First-principles data

compound; space group; system; theory; remark; result; measured
calcite-type zinc carbonate; -; (0001) biaxial strain, ε = +1.5%; GLLB-SC; -; CBM effective mass 0.69 m0; -
Al3PAs2; P3m1; (0001) biaxial strain, ε = +2.4%; PBEsol; -; "strain energy 12.58 meV/atom; average in-plane normal stress (+ tensile, − compressive) 3.727 GPa"; -
TaPb2TiO6; Pmm2; -; PET-OMat-S (machine-learned potential); -; "Hill shear modulus 73.02 GPa; Young's modulus (Voigt–Reuss–Hill average) 188.5 GPa; Voigt-Reuss-Hill Poisson ratio ν_VRH 0.291; speed of sound (longitudinal, polycrystalline) 5.162 km s⁻¹; transverse sound velocity vt of the polycrystalline aggregate 2.804 km s⁻¹; elastic Debye temperature θD 393.9 K"; -
ZnMgO2; P-4m2; [100], [001] shear strain component = +1.5%; HSE06@PBE; -; theoretical energy band gap 3.59 eV; ZnMgO2 (alloy, P63mc): band gap 4.5 eV (film)
BiSbS3; R3m; -; r²SCAN+D3(BJ); -; compression modulus 37 GPa; -
LuNi2B2C; I4/mmm; +3% biaxial strain in the (001) plane; CHGNet 0.3.0 (machine-learned potential); -; cell volume per atom 10.7 Å^3/atom; -
NiPdCoFe3; Cm; uniaxial strain ε = +2.4% along [001]; SevenNet-l3i5 (machine-learned potential); -; "strain energy 1.542 meV/atom; stress along the uniaxial loading direction (positive for tension) 1.498 GPa"; -
Ni15Co4Lu5C6; P6/mmm; -; PBE; -; cell volume per atom 11.7 Å^3/atom; -
GeSSe; -; sheet, -3% biaxial strain in its plane; PBE+D3(BJ); doubtful; work function Φ 5.48 eV; -
KCO2; Pbam; [010], [001] shear strain component = +3%; PBE; -; "strain energy 0.222 meV/atom; shear stress τ 0.157 GPa"; -
AgSe; F-43m; -; LDA; -; "density of states N(E) averaged over approximately EF ± 0.2 eV 0.809 states/eV per atom; average Fermi velocity 5.490 10⁵ m/s"; -
IrPt2Ni5Si8; Pm; +1.2% biaxial strain in the (001) plane; PBEsol; -; "density of states N(E) averaged over approximately EF ± 0.4 eV 0.269 states/eV per atom; strain energy 4.221 meV/atom; average in-plane normal stress (+ tensile, − compressive) 4.234 GPa"; -
ZrSi2O6; C2; uniaxial strain ε = +1% along [100]; HSE06@PBE; -; theoretical energy band gap 6.85 eV; -
ScSbSe3; -; atomically thin sheet; HSEsol; doubtful; VBM depth below vacuum 6.68 eV; -
NiMn2F6; P42/mnm; -; PBE+U; -; cell volume per atom 12.9 Å^3/atom; -
MnFeSr2O6; Fm-3m; -; LDA; -; "density of states N(E) averaged over approximately EF ± 0.2 eV 0.415 states/eV per atom; spin polarisation of the electronic states near the Fermi level 44.98 %; maximum atom-resolved spin moment 2.626 Bohr magnetons"; -
TaSbO5; I4mm; -; WC; doubtful; hole effective mass (harmonic mean over directions) 1.515 m0; -
tetragonal potassium bifluoride; -; -; PBEsol; -; "a-axis lattice constant 5.622 Å; c-axis length 6.743 Å; density ρ 2.434 g/cm^3; avg. NN distance rNN 1.545 Å; shortest bond length from H to its first coordination sphere 1.148 Å; longest H–neighbour distance in the first coordination sphere 1.148 Å"; a = 5.681, c = 6.824 Å (tetragonal), density 2.37 g/cm³
Al3Pd5; Pbam; (010) biaxial strain, ε = +1.5%; PBEsol; -; "a-axis lattice constant 5.438 Å; unit-cell edge length b 10.35 Å; c-axis length 4.076 Å; density ρ 8.879 g/cm^3; avg. NN distance rNN 2.543 Å; shortest bond length from Pd to its first coordination sphere 2.479 Å"; "Al3Pd5 (Pbam): a = 5.35, b = 10.41, c = 4.03 Å (diffraction, on the paper's own axes); unstrained Al3Pd5 (Pbam): density 9.073 g/cm³ (X-ray)"
ZrTaTi6Si8; Pmm2; at 12 GPa; r2SCAN; -; density of states N(E) averaged over approximately EF ± 0.4 eV 0.503 states/eV per atom; -
InAgI2; -; atomically thin sheet; HSE06@PBE; -; VBM depth below vacuum 5.94 eV; -
orthorhombic platinum silicide; Pnma; (001) biaxial strain, ε = +2%; r2SCAN; -; density of states N(E) averaged over approximately EF ± 0.2 eV 0.226 states/eV per atom; -
Zn5S3SeTe; Imm2; (001) biaxial strain, ε = -1%; WC; -; cell volume per atom 21.1 Å^3/atom; -
Al2Co4NbTi; Pmm2; -; r2SCAN; -; density of states N(E) averaged over approximately EF ± 0.2 eV 0.837 states/eV per atom; -
SnNiAg2; Pmmn; -; PBEsol; -; "a-axis lattice constant 4.545 Å; unit-cell edge length b 5.504 Å; c-axis length 5.161 Å; density ρ 10.11 g/cm^3; avg. NN distance rNN 2.716 Å"; -
diamond (carbon); -; uniaxial strain ε = -1% along [001]; vdW-DF-cx; -; lowest optical-branch frequency at the BZ center (negative for an imaginary mode) 1317 cm^-1; -
AuAg2KO2; Imm2; -; MACE-MPA-0 (machine-learned potential); "doubtful: it relaxed to a cell whose proportions differ from the given one's by over 8%; without LO-TO splitting"; highest optical phonon frequency at Γ 540 cm^-1; -
SnSi2O6; C2; +1.6% biaxial strain in the (001) plane; PBE; -; CBM effective mass 0.58 m0; -
Al5ScN6; R3; (11-20) biaxial strain, ε = +3%; GLLB-SC; -; CBM effective mass 0.33 m0; -
zirconium disulfide (ZrS2); -; atomically thin sheet, uniaxially strained in-plane by +4.8%, normal to a shortest lattice vector; LDA; -; electron affinity (EA) 5.42 eV; -
GeScSbSe4; -; sheet; rev-vdW-DF2; -; theoretical direct gap Eg,dir 0.919 eV; -
trigonal selenium; -; (0001) biaxial strain, ε = +1%; PBE+D3(BJ); -; cell volume per atom 24.8 Å^3/atom; unstrained Se (P3121): volume 26.10 Å³/atom (diffraction)